{"formula": "Y2RuNiZn", "sg": "Imm2", "case": "-2% biaxial strain in the (001) plane", "xc": "HSE06", "volume [Å³ per atom]": 18.7}
{"formula": "GaAlNSb", "sg": "Pmc2₁, No. 26", "xc": "LDA", "volume [Å³ per atom]": 17.8}
{"formula": "Zr₂TiSSe₅", "sg": "Cm, No. 8", "case": "at 0.5 GPa", "xc": "BEEF-vdW", "volume [Å³ per atom]": 25.1}
{"formula": "Ta₂CO", "sg": "P4/mmm, No. 123", "xc": "SevenNet-0 (machine-learned potential)", "volume [Å³ per atom]": 11.4}
{"formula": "Eu2FeH6", "sg": "Fm-3m", "case": "+1% biaxial strain in the (001) plane", "xc": "LC-ωPBE", "volume [Å³ per atom]": 11.0}
{"formula": "La₄PtIn₃", "sg": "Pmm2, No. 25", "xc": "MACE-MPA-0 (machine-learned potential)", "remark": "doubtful: it relaxed to a cell whose proportions differ from the given one's by over 8%", "volume [Å³ per atom]": 30.7}
{"formula": "NaLiZnS₂", "sg": "P3m1, No. 156", "xc": "PET-OMat-S (machine-learned potential)", "volume [Å³ per atom]": 18.7}
{"formula": "LaCd₂", "sg": "Fd3̄m, No. 227", "xc": "optB88-vdW", "volume [Å³ per atom]": 25.9}
{"formula": "Mg₂SiTe₄", "sg": "I4̄2m, No. 121", "xc": "r2SCAN", "volume [Å³ per atom]": 34.7}
{"formula": "In₂Si₂O₇", "sg": "C2/m, No. 12", "case": "-2% uniaxial strain parallel to [001]", "xc": "PET-MAD-S 1.6 (machine-learned potential)", "volume [Å³ per atom]": 11.9, "lab value": "unstrained In2Si2O7 (C2/m): volume = 11.89 Å³/atom (300 K, diffraction)"}
{"formula": "Cu₈Ga", "sg": "I4/mmm, No. 139", "xc": "r2SCAN+rVV10", "volume [Å³ per atom]": 11.6}
{"formula": "Cd₂HgSeS₂", "sg": "Imm2, No. 44", "xc": "PBEsol+D3(BJ)", "volume [Å³ per atom]": 25.6}